PET-OMAD-S (machine-learned potential) predicts that NaSi2N3 in Cmc21 has a volume of 11 Å³ per atom. As measured, it has a volume of 10.59 Å³/atom (293 K, diffraction). PET-OMAD-S (machine-learned potential) predicts that Ta2NbN3 in P-6 (ε_biax = +0.5% in the (10-10) plane) has a volume of 11 Å³ per atom.